Simulation summary

rhombohedral Ni3Se2 in R32, -1% biaxial strain in the (0001) plane | CHGNet 0.3.0 (machine-learned potential) | volume: 15.1 A^3/atom [observed: unstrained Ni3Se2 (R32): volume = 15.21 Å³/atom (diffraction)]
PtCuAl4 in #123 | MACE-MPA-0 (machine-learned potential) | lowest ω_opt(Γ) (< 0 if imaginary): 50.40 cm-1
La3LuO6 in Cm | MACE-MPA-0 (machine-learned potential) | lowest ω_opt(Γ) (< 0 if imaginary): 61.18 cm-1
LiBeAs in #129 | LDA | calculated E_g^dir: 1.301 eV
BaPd2PAs in P4/mmm, +2% biaxial strain in the (001) plane | PBEsol (remark: doubtful) | DOS within ~0.2 eV of E_F: 0.363 states/eV per atom
sodium lanthanum titanate in #38, -2.4% equibiaxial strain in (010) | SevenNet-0+D3(BJ) (machine-learned potential) | volume: 11.4 A^3/atom
Ca2TiSnO6 in Fm-3m | MACE-MPA-0+D3(BJ) (machine-learned potential) | VRH shear modulus G: 60.16 GPa | aggregate Young's modulus Y (VRH): 161.9 GPa | c11: 331.9 GPa | c12: 96.02 GPa | c44: 36.97 GPa | VRH Poisson's ratio: 0.345
Pb2YTaS6 in #12 | SevenNet-l3i5 (machine-learned potential) (remark: without LO-TO splitting) | highest optical phonon frequency at Γ: 409 cm-1